First-principles data

According to rev-vdW-DF2, trigonal CaB2F8 (space group P-3m1) ((0001)-plane biaxial strain: +1.6%) has a calculated min. direct gap of 7.561 eV.
At the rMS-RPBEl level, tetragonal Y2TeO6 (space group I-42m) shows an electron band mass of 0.71 m₀.
According to WC, tetragonal Sc2CrNi9 (space group P4/mmm) (uniaxial [001] strain of +1.5%) has a magnetic moment of 0.07 Bohr magnetons per atom.
According to hybrid DFT (HSE06), rhombohedral Mg3HgS2Se2 (space group R3m) (with the lattice vectors of Cd3HgS2Se2) has a calculated band gap of 1.92 eV.
At the DFT (r2SCAN) level, hexagonal RbScS2 (space group P6_3/mmc) (with the lattice vectors of CsScS2) shows a mean nearest-neighbour distance of 2.841 Å and an average of the 6 shortest interatomic distances from the Rb site of 3.401 Å.
According to SevenNet-l3i5 (machine-learned potential), cubic Cu3SbS4 (space group P-43m) has a V/N of 21.3 A^3/atom. Experimentally, Cu3SbS4 (I-42m) has a volume of 19.55 Å³/atom (diffraction).
According to hybrid DFT (HSE06), tetragonal TiCr2Co9 (space group P4/mmm) has a V/N of 10.3 A^3/atom.
At the hybrid DFT (HSE06) level, Zn2As2O7 (space group P-1) shows a strong-absorption edge at α = 10 × 10⁴ cm⁻¹ of 5.626 eV, a reflectance R at λ = 589 nm of 8.346 %, an optical constant n at 589 nm of 1.812, an optical extinction coefficient at a wavelength of 589 nm of 0.000, an optical constant n at 193 nm of 2.154 and an optical extinction coefficient at a wavelength of 193 nm of 0.300.